| Formula | Space group | System | Functional | Remark | Volume [Å³/atom] | experiment |
|---|---|---|---|---|---|---|
| Au4SbPBi2 | I-4 | - | r2SCAN | - | 25.5 | - |
| Cu2SrO2 | I4_1/amd | - | rigid-ion Morse (force field) | doubtful: it relaxed to a cell whose proportions differ from the given one's by over 8% | 13.7 | - |
| Ni2PtTi | P4/mmm | - | SOGGA | - | 12.4 | - |
| Cu2Hf | P6/mmm | - | PBEsol | - | 14.5 | - |
| SnPb2Se3 | Pmmn | - | LDA | - | 26.5 | - |
| BAlN2 | R3m | - | LDA | - | 7.9 | - |
| HfTi2Ru3Al6 | Imm2 | - | r2SCAN | - | 14.8 | - |
| Ga2Cu2ScLa | P-3m1 | at a pressure of 3 GPa | rMS-RPBEl | - | 18.8 | - |
| SnPb5Te6 | C2/m | biaxially strained by +2.25% in the (100) plane | rev-vdW-DF2 | - | 36.2 | - |
| Ga2Tl2Se3Te | R3m | - | rVV10 | - | 30.3 | - |
| Rb2CsI3 | P-3m1 | - | r2SCAN | - | 53.4 | - |
| ZrSrO3 | P2_1/m | - | r2SCAN | - | 18.7 | ZrSrO3 (Pnma): volume = 13.79 Å³/atom (diffraction) |
| In2Al2PAs3 | R3m | - | PBEsol | - | 24.7 | - |
| Pb2Ba2As2O | I4/mmm | - | MACE-MPA-0 (machine-learned potential) | - | 29.7 | - |
| GaFe | P6/mmm | - | PBEsol | - | 14.2 | GaFe (R-3m): volume = 13.33 Å³/atom (diffraction) |
| BeSiAs2 | Pna2_1 | - | SevenNet-0 (machine-learned potential) | - | 19.3 | - |